Within r²SCAN, Sb_Te (next to 3 Cd and 1 Mn) in Cd3MnTe4 [Pmm2] (1 out of 16) is found to have an a of 4.612 angstrom, a b-axis length of 9.114 angstrom, a unit-cell parameter c of 6.503 angstrom, an average distance from the dopant site to its 4 nearest neighbors of 2.767 angstrom and a relative change in volume per atom of -0.298 %.
P_Sb in InSb [P3m1] (1 out of 18) was studied in PBEsol, where its a equals 4.574 angstrom, its unit-cell parameter c equals 7.531 angstrom, its average distance from the dopant site to its 4 nearest neighbors equals 2.605 angstrom and its relative change in volume per atom equals -1.726 %.
ordered Cd0.6Hg0.4Te [R3m] was studied in PBE, where its a equals 4.695 angstrom and its unit-cell parameter c equals 57.42 angstrom.
Within PBE, TiMoN2 [P-6m2] is found to have an a of 2.866 angstrom, a unit-cell parameter c of 5.578 angstrom, a volumetric mass density of 7.190 g cm⁻³, a mean nearest-neighbor separation of 2.154 angstrom and a minimum distance between any two atoms of 2.144 angstrom.
Within PBE, Mg2HgZnTe4 [C2] is found to have an a of 9.134 angstrom, a b-axis length of 12.93 angstrom, a unit-cell parameter c of 6.459 angstrom, a volumetric mass density of 5.079 g cm⁻³, a mean nearest-neighbor separation of 2.745 angstrom and a mean bond length at the Mg site for 4-fold coordination of 2.816 angstrom.
Within PBE, hcp Zn [P6_3/mmc] is found to have an a of 2.648 angstrom, a volumetric mass density of 7.090 g cm⁻³, a mean nearest-neighbor separation of 2.648 angstrom and a mean bond length at the Zn site for 12-fold coordination of 2.798 angstrom. In experiments on it, a = 2.66, c = 4.93 Å and the density is 7.14 g/cm³ (hcp, 293 K).
Within PBEsol, NiCu [P-6m2] is found to have an a of 2.464 angstrom, a unit-cell parameter c of 4.094 angstrom, a volumetric mass density of 9.429 g cm⁻³, a mean nearest-neighbor separation of 2.464 angstrom and a minimum distance between any two atoms of 2.464 angstrom.
Within PBE, ferroelectric orthorhombic ZrO2 is found to have an a of 5.325 angstrom, a b-axis length of 5.099 angstrom, a unit-cell parameter c of 5.129 angstrom, a volumetric mass density of 5.878 g cm⁻³, a mean nearest-neighbor separation of 2.076 angstrom and a minimum distance between any two atoms of 2.045 angstrom. As measured, it has a = 5.26, b = 5.068, c = 5.077 Å (diffraction, on the paper's own axes). As measured, ZrO2 (baddeleyite, P21/c) has a density of 5.7 g/cm³ (specific gravity).